DFT results

* RhIn$_{2}$ (Fm-3m): DFT (LDA) (remark: doubtful: it includes the strain energy of another functional's geometry) ΔE$_{f}$ -0.31 eV per atom
* In$_{2}$C$_{3}$ (C2/m): DFT (PBEsol) ΔE$_{f}$ 0.87 eV per atom
* Sr2CdPAs (P21/m): DFT (PBEsol) Debye temperature from elastic wave velocities 220.0 K
* L12 TiIr$_{3}$, at 2 GPa: DFT (PBEsol) calculated band gap E$_{g}$ 0.00 eV
* SiSSe (Ima2), +1% biaxial strain in the (010) plane: rVV10 (remark: doubtful: it relaxed to a cell whose proportions differ from the given one's by over 8%) mean atomic volume 26.7 A^3/atom
* Pt$_{2}$PdCu$_{3}$ (P4/mmm): MACE-MPA-0 (machine-learned potential) Hill shear modulus 53.94 GPa, E$_{VRH}$ 145.2 GPa, second-order elastic constant C$_{11}$ 245.7 GPa, second-order elastic constant C$_{12}$ 86.45 GPa, second-order elastic constant C$_{13}$ 146.9 GPa, second-order elastic constant C$_{33}$ 169.3 GPa
* NiWTe (P3m1): r2SCAN+rVV10 Debye temperature from elastic wave velocities 246.0 K
* ordered Mg$_{0.2}$Zn$_{0.8}$S$_{0.2}$Se$_{0.8}$ (I-4m2), -1% uniaxial strain along [001]: DFT (LDA) mean atomic volume 22.3 A^3/atom
* 10H-ZnS: DFT (r2SCAN) (remark: without LO-TO splitting) ω$_{max}$(Γ) 342 cm^-1; vs expt.: ZnS (F-43m): highest zone-centre phonon 277.5 cm⁻¹ (16 K, Raman scattering)
* B$_{3}$NP$_{2}$ (Imm2): hybrid DFT (HSE06) calculated direct band gap 2.074 eV
* stannite CuZn$_{2}$GaSe$_{4}$ (I-42m): DFT (LDA) (remark: doubtful: it includes the strain energy of another functional's geometry) ΔE$_{f}$ -0.55 eV per atom
* NiAu$_{4}$Ag (P4/mmm): hybrid DFT (HSE06) min. optical phonon freq. at Γ (imag. as negative) 51.93 cm^-1
* In$_{2}$C$_{3}$N$_{6}$ (R32): hybrid DFT (HSE06) mean atomic volume 14.4 A^3/atom
* ordered Cd$_{0.5}$Zn$_{0.5}$Se (P-4m2), +2% biaxial strain in the (001) plane: DFT (LDA) mean atomic volume 24.4 A^3/atom
* AgAlO2 (P63/mmc), +1.5% biaxial strain in the (11-20) plane: GAM total energy per atom referenced to zero strain 5.255 meV atom⁻¹, mean in-plane stress (negative in compression) 4.708 GPa
* TiMoGe$_{2}$Si$_{2}$ (F222): DFT (r2SCAN) a 4.754 Å, lattice parameter b 8.500 Å, length of lattice vector c 8.651 Å, D$_{calc}$ 6.560 g/cm³, average distance from each atom to its closest neighbor 2.547 Å, mean bond length at the Mo site for 10-fold coordination 2.713 Å